compound  symmetry  case  functional  remark  result  expt.
B2 RuTi  -  -  DFT-PBE  -  cell parameter a 3.081 angstrom; ρ_calc 8.460 g/cm³; mean nearest-neighbour (NN) spacing 2.668 angstrom  a = 3.06 Å (CsCl type)
H4SnN2F2  C2/m  shear strain of +1.5% between the [001] and [010] directions  DFT (LDA)  -  effective mass of electrons 0.39 m_e  -
MnTiPb2O6  Fm-3m  -  DFT-PBE  not the ground state  hole conductivity effective mass (directional harmonic mean) 0.377 m_e; maximum local spin moment 2.668 Bohr magnetons  -
K3B2Nb3O12  P31m  +0.8% isotropic strain within the (0001) plane  DFT-PBEsol  -  mean atomic volume 13.3 A^3/atom  unstrained K3B2Nb3O12 (P31m): volume 13.16 Å³/atom (diffraction)
TiMo3N4  P-6m2  -  PET-OMat-S (machine-learned potential)  -  bulk modulus B0 321 GPa  -
ordered LiCl0.8Br0.2  I4/mmm  P = 12 GPa  r2SCAN+rVV10  without LO-TO splitting  highest Γ-point phonon frequency 465 cm^-1  LiCl0.8Br0.2 (alloy, Fm-3m): highest zone-centre phonon 189 cm⁻¹ (film, 295 K, far-infrared transmission minimum)
PbGe2SnTe5  P3m1  -1% biaxial strain in the (0001) plane  revPBE  -  computed energy band gap 0.00 eV  -
ordered Mg0.2Cd0.8Te  Imm2  +3.6% isotropic strain within the (010) plane  HSE06@PBE  -  computed smallest valence-to-conduction band gap at the same k-point 1.180 eV  -
BiIn2Se4  P4/nnc  -  DFT (LDA)  -  effective mass of electrons 0.27 m_e  -
CdCl2  P42/mnm  -  DFT-r2SCAN  -  ρ_calc 3.985 g/cm³; mean nearest-neighbour (NN) spacing 2.622 angstrom; cell parameter a 6.229 angstrom; lattice parameter c 3.938 angstrom; mean distance d_avg of the 6 nearest atoms from the Cd site 2.639 angstrom  CdCl2 (R-3m): density 4.08 g/cm³
ordered InAl0.5Ga0.5O3  R-3  P = 15 GPa  DFT-PBEsol  -  hole conductivity effective mass (directional harmonic mean) 1.425 m_e  -
GaZnPS  R3m  -1.5% isotropic strain within the (0001) plane  SevenNet-l3i5 (machine-learned potential)  -  E_strain 4.087 meV atom⁻¹; mean in-plane stress σ∥ (positive = tensile) -2.166 GPa  -